DFT results

crystal, space group, case, functional, remark, calculated band gap [eV], experiment
tetragonal Be1 Cd4 S5, I-4m2, -, r2SCAN meta-GGA, -, 1.82, -
hexagonal Se1 Ti1, P6_3/mmc, "+1% [0001] uniaxial strain, lateral dimensions fixed", r2SCAN meta-GGA, -, 0.00, -
triclinic Ca2 O7 V2, P-1, -, r²SCAN+rVV10, doubtful: the cell isn't fully relaxed, 3.24, "band gap 2.67 eV (powder, UV-visible absorption edge)"
tetragonal Al1 As3 Ga2, I-4m2, using the Ga2AlP3 cell parameters, r2SCAN meta-GGA, -, 1.55, -
tetragonal Al2 In1 P3, I-4m2, +2% (001) biaxial strain, DFT-LDA, -, 1.48, -
BaSnO2, Pmmn, -, WC, -, 1.34, -
Bi2ScAlO6, R3, -, HSE06 hybrid DFT, -, 4.15, -
pyrite-type SnO2, Pa-3, +0.75% shear strain between [110] and [001], HISS, -, 4.08, unstrained SnO2 (P42/mnm): band gap 3.5 eV (approximate)